Computed values

optB88-vdW predicts that Heusler Co2SnTi has a magnetic moment of 0.50 μB per atom. Measurements on it find a saturation moment per atom of 0.482 μB (L2_1). PBE0 predicts that LiOH (lithium hydroxide) (P4/nmm) has a volume of 9.4 Å³ per atom. As measured, it has a volume of 9.08 Å³/atom (diffraction). HSE06 hybrid DFT gives orthorhombic iodine (Cmce) an electronic permittivity of 5.97. vdW-DF-cx gives body-centered cubic vanadium a magnetic moment of 0.00 μB per atom. rev-vdW-DF2 predicts that NbRh3 (Pm-3m) has a bulk modulus of 266 GPa. revPBE+D3 predicts that CsGdHgSe3 (Cmcm) has a lattice constant a of 4.233 Å, a lattice constant b of 15.918 Å and a lattice constant c of 11.021 Å. In the lab, it shows a = 4.276, b = 15.877, c = 11.114 Å (153 K, diffraction, on the paper's own axes). DFT (PBEsol) gives L12 scandium trialuminide a volume of 16.9 Å³ per atom. r2SCANh gives cesium silver bismuth chloride double perovskite a calculated band gap of 2.85 eV. In experiments on Cs2AgBiCl6 (Fm-3m), the band gap is 2.77 eV (double perovskite). revTPSS gives red bronze KMo3O9 a magnetic moment of 0.00 μB per atom. r2SCAN+rVV10 gives InBr (indium(I) bromide) (Cmcm) a formation energy of -0.74 eV per atom. As measured, it has a formation enthalpy of -175.3 kJ/mol (298.15 K). r2SCAN+U gives rutile MnF2 (P42/mnm) (remark: without LO-TO splitting) a highest zone-center phonon of 475 cm⁻¹. Experimentally, MnF2 (P42/mnm) has a highest zone-centre phonon of 476 cm⁻¹ (polarized Raman scattering at room temperature). PBE0 predicts that orthorhombic CsPbBr3 (Pnma) has a calculated band gap of 3.38 eV.